With SCAN, we obtain for monoclinic LiPS in P2_1/m, monoclinic an E_form of -0.76 eV atom⁻¹.
With TASK, we obtain for tetragonal PbO in I4/m, tetragonal (+2.4% shear strain between [100] and [001]) a calculated minimum direct energy gap of 3.010 eV. Measurements on unstrained PbO (P4/nmm) find a smallest direct gap of 2.84 eV (300 K, optical absorption).
Calculations on triclinic MgPb3Ga4O10 in P1, triclinic with DFT (PBEsol) (remark: doubtful) yield a mh* (harmonic average over directions) of 2.184 m₀.
With DFT (r2SCAN), we obtain for rhombohedral Hg4SSe2Te in R3m, rhombohedral a volume per atom of 30.1 Å3/atom.
With DFT (PBEsol), we obtain for RbNaCdF6 in P312 (remark: doubtful: a missing or small moment may come from starting with too little spin, or none) a calculated bandgap energy of 0.00 eV.
Calculations on cubic BaCa3O4 in Pm-3m, cubic with DFT (PBEsol) (remark: doubtful: two programs disagree under PBEsol) yield a mixing energy relative to BaO and CaO in the Fm-3m structure of 185.0 meV/atom.
With SG4, we obtain for hexagonal AlB2 in P6/mmm, hexagonal (+1.2% uniaxial strain along [11-20]) (remark: without LO-TO splitting) a highest Γ-point phonon frequency of 985 1/cm. In experiments on unstrained AlB2 (hexagonal AlB2-type, P6/mmm), the highest zone-centre phonon is 980 cm⁻¹ (Raman scattering).
With DFT (LDA), we obtain for monoclinic Na2ScPS4 in P2/m, monoclinic a volume per atom of 18.4 Å3/atom.
Calculations on orthorhombic Ca2RhCuGa in Imm2, orthorhombic (at 2 GPa) with DFT (PBEsol) yield a volume per atom of 19.4 Å3/atom.
With DFT (LDA), we obtain for rhombohedral GeSc2Te4 in R-3m, rhombohedral (+1% biaxial strain in the (0001) plane) a volume per atom of 27.9 Å3/atom.
Calculations on rhombohedral BaSe in R3m, rhombohedral with evGW0@r2SCAN yield a calculated bandgap energy of 3.37 eV. In the lab, BaSe (Fm-3m) shows a band gap of 3.7 eV.
Calculations on tetragonal Ag2CuAsS4 in I-4, tetragonal with DFT (PBEsol) yield an E_form of -0.14 eV atom⁻¹.
Calculations on YInSc2Te2 in P4mm (+1.6% biaxial strain in the (001) plane, other dimensions held) with HISS+SOC yield a DOS near EF (about ±0.2 eV) of 0.526 states/eV per atom, an elastic strain energy of 4.681 meV/atom and a direction-averaged in-plane stress σip (positive for tension) of 1.760 GPa.
With WC, we obtain for orthorhombic Pb2GeSi7 in Imm2, orthorhombic (remark: doubtful: it includes the strain energy of another functional's geometry) an E_form of 0.24 eV atom⁻¹.
With r2SCAN+rVV10, we obtain for tetragonal RbBaAgVSe4 in I-4, tetragonal an E_form of -1.15 eV atom⁻¹.
With PET-OMat-S (machine-learned potential), we obtain for tetragonal Co2VSi2 in I4/mmm, tetragonal a bulk modulus B of 188 GPa.